{"compound": "K₂S₃", "space_group": "Cmc2₁", "experimental value": "volume 27.08 Å³/atom (diffraction)", "method": "r2SCAN", "atomic volume [A^3/atom]": 27.3}
{"compound": "Cs₃Au₃As₂", "space_group": "Cmce", "method": "HSE06", "calculated minimum direct band gap [eV]": 1.86}
{"compound": "VSiO₃", "space_group": "R3c", "method": "r2SCAN+U", "largest atom-resolved magnetic moment [μ_B]": 2.20, "J_s [T]": 0.00, "FM stabilisation energy against the most favourable competing order [meV per magnetic atom]": -12}
{"compound": "SmAlO₃", "space_group": "Pnma", "method": "HSE06", "remark": "4f moments left out", "magnetization M [μB/atom]": 0.00}
{"compound": "Ca₂Ni₃Ga", "space_group": "C2/m", "method": "r2SCAN", "atomic volume [A^3/atom]": 16.1}
{"compound": "MgB₂C₂", "space_group": "P3̄m1", "method": "HSE06", "calculated minimum direct band gap [eV]": 3.94, "calculated density [g/cm³]": 3.18, "formation energy with respect to competing phases [meV per atom]": 180}
{"compound": "Na₃WO₄Cl", "space_group": "P4/nmm", "experimental value": "volume 16.83 Å³/atom (293 K, diffraction)", "method": "PBE", "atomic volume [A^3/atom]": 17.4}
{"compound": "Li₃Ni₂Si₂", "space_group": "R3̄m", "method": "the RPA on formation and cohesion (on PBEsol's orbitals)", "ACFDT-RPA formation energy [eV per atom]": -0.39}
{"compound": "Gd6SiS7", "space_group": "R3", "method": "r2SCAN", "largest atom-resolved magnetic moment [μ_B]": 7.00, "J_s [T]": 0.00, "FM stabilisation energy against the most favourable competing order [meV per magnetic atom]": -8}
{"compound": "Cs₅Co₂O₆(O₂)", "space_group": "Immm", "method": "r2SCAN+U", "calculated energy gap [eV]": 0.98}
{"compound": "PdB₂S₄", "space_group": "P4₂/mnm", "method": "r2SCAN+rVV10", "calculated density [g/cm³]": 3.87, "formation energy with respect to competing phases [meV per atom]": 18, "cohesion energy [eV per atom]": 4.65}
{"compound": "SrBe₂N₂", "space_group": "I4/mcm", "system": "non-spin-polarized", "method": "r2SCAN", "bulk elastic modulus [GPa]": 113}